At the r2SCAN+SOC level, BaZn2Sn3 (P6/mmm) shows a mean atomic volume of 27 A^3/atom.

According to PBEsol, In$_{4}$AlAs$_{5}$ (#119) has a mean atomic volume of 27 A^3/atom.

According to r2SCAN+SOC, RuCu$_{5}$ (#155) has a mean atomic volume of 12 A^3/atom.

According to SevenNet-l3i5 (machine-learned potential), RbAsCl3F (P1) (-4.5% biaxial strain in the (001) plane) (remark: doubtful: it relaxed to a cell whose proportions differ from the given one's by over 8%) has a mean atomic volume of 30 A^3/atom.

In the lab, HfO2 (P21/c) at ambient pressure shows a volume of 11.53 Å³/atom (diffraction). According to HSE06, monoclinic HfO$_{2}$ (#14) (under 4 GPa) has a mean atomic volume of 11 A^3/atom.

According to MS-PBEl, TaAl$_{2}$ (#180) (under 10 GPa) has a mean atomic volume of 16 A^3/atom.

According to PET-OMAD-S+D3(BJ) (machine-learned potential), HfSn$_{2}$S$_{4}$Se$_{2}$ (#8) has a mean atomic volume of 22 A^3/atom.

According to optB88-vdW, Ni$_{2}$Sn (#227) has a mean atomic volume of 14 A^3/atom.

According to PBEsol, Al$_{2}$CO (#115) (-2% (001) biaxial strain) has a mean atomic volume of 11 A^3/atom.

At the vdW-DF3-opt2 level, Zr$_{4}$RuAlC$_{2}$ (#187) shows a mean atomic volume of 16 A^3/atom.

At the r2SCAN0+SOC level, Cd$_{4}$S$_{2}$SeTe (#160) (+0.75% strain applied along the [1-100] axis) shows a mean atomic volume of 28 A^3/atom.

Experimentally, NbCr2 (Fd-3m) has a volume of 14.13 Å³/atom (diffraction). At the SG4 level, cubic Laves phase NbCr$_{2}$ shows a mean atomic volume of 14 A^3/atom.